orthorhombic MnCoSi (Pnma): calculated and measured properties

Volume: calculated: PET-OMat-S (machine-learned potential) 11.94 Å³/atom; r2SCAN meta-GGA 12 Å³/atom; r2SCAN+rVV10 11.88 Å³/atom; MACE-MPA-0 (machine-learned potential) 11.96 Å³/atom; DFT (PBEsol) 11.43 Å³/atom; DFT (PBE) 11.92 Å³/atom; CHGNet 0.3.0 (machine-learned potential) 11.89 Å³/atom | lab: 12.34 Å³/atom (diffraction); 12.27 Å³/atom (diffraction)